{"formula": "Bi2Br3I3", "case": "two-dimensional crystal, in-plane uniaxial ε = +2.4%, ⊥ shortest lattice translation", "xc": "PW91", "remark": "doubtful", "ionisation energy [eV]": 6.8}
{"formula": "wurtzite InN", "sg": "P63mc", "xc": "DFT-PBEsol", "average volume per atom [Å³/atom]": 15, "experiment": "volume 15.39 Å³/atom (diffraction)"}
{"formula": "W3MoSe8", "sg": "Pmm2, No. 25", "case": "biaxially strained by +3% in the (010) plane, cell otherwise fixed", "xc": "rev-vdW-DF2", "me* [mₑ]": 0.59}
{"formula": "Zn4TeO7", "sg": "F-43m", "xc": "DFT (LDA)", "theoretical density [g/cm^3]": 5.555, "nearest-neighbor distance averaged over all atoms [Å]": 1.891, "average distance from the Zn site to its 4 nearest neighbors [Å]": 1.903}
{"formula": "Mo2S3Se", "sg": "Imm2, No. 44", "case": "+3% (001) biaxial strain", "xc": "PET-OMat-S+D3(BJ) (machine-learned potential)", "energy difference ΔE with respect to the unstrained lattice [meV per atom]": 11.99, "average in-plane stress (tensile positive) [GPa]": 3.274}
{"formula": "In2Ga3AlAs6", "sg": "P3m1", "xc": "PBE0", "calculated Eg [eV]": 1.5}
{"formula": "GeSi2O6", "sg": "C2, No. 5", "case": "uniaxial [100] strain of -3%", "xc": "SCAN", "me* [mₑ]": 0.53}
{"formula": "PTeBiSe2", "case": "two-dimensional crystal", "xc": "DFT-PBE", "remark": "doubtful", "ionisation energy [eV]": 4.8}
{"formula": "MnPtPdNi", "sg": "Pmmm", "xc": "RPBE", "DOS within ~0.2 eV of EF [states/eV per atom]": 0.866, "average band velocity magnitude at EF [10⁵ m/s]": 3.366, "degree of spin polarisation around EF [%]": 2.59, "maximum local spin moment [μ_B]": 3.485}
{"formula": "Al2SbAs", "sg": "P-4m2, No. 115", "xc": "DFT-PBEsol", "K0 [GPa]": 62}
{"formula": "Ir3Co5Si8", "sg": "Cm, No. 8", "xc": "MACE-MPA-0 (machine-learned potential)", "average volume per atom [Å³/atom]": 13}
{"formula": "Sc2InGaSe6", "sg": "R3, No. 146", "case": "+2% (0001) biaxial strain", "xc": "r²SCANh", "calculated Eg [eV]": 1.1}
{"formula": "BaAl2HfO6", "sg": "I-42m", "xc": "DFT-PBEsol", "ΔHf [eV/atom]": -3.0}
{"formula": "BiFe2AlO6", "sg": "R3", "xc": "revPBE", "magnetization M [Bohr magnetons per atom]": 0.0}
{"formula": "WMo3S8", "sg": "Imm2, No. 44", "case": "+1.5% (010) biaxial strain", "xc": "PBE+D3(BJ)", "remark": "doubtful", "me* [mₑ]": 0.64}
{"formula": "HgP4", "sg": "P41212", "xc": "PET-OMat-S (machine-learned potential)", "remark": "without LO-TO splitting", "maximum zone-center phonon frequency (no LO-TO splitting) [cm⁻¹]": 424}